PBE run on ordered BaZr0.5Ti0.5O3 [P4/mmm], under biaxial strain of -1.5% in the (001) plane finished: computed band gap E_g = 2.25 eV [experiment: unstrained BaZr0.5Ti0.5O3 (alloy, Pm-3m): band gap 3.3 eV (diffuse reflectance)]
PBEsol run on zinc-blende AlP [F-43m] finished: static ε_r = 10.5 [experiment: static permittivity 9.8 (zincblende)]
GW (G0W0@PBE) run on rock salt LiCl [Fm-3m], +2% (001) biaxial strain, out-of-plane dimension fixed finished: computed band gap E_g = 8.88 eV [experiment: unstrained LiCl (Fm-3m): band gap 9.4 eV]
MACE-MPA-0 (machine-learned potential) run on Au3NiSn4 [Pmma] finished: mean atomic volume = 22.3 Å^3/atom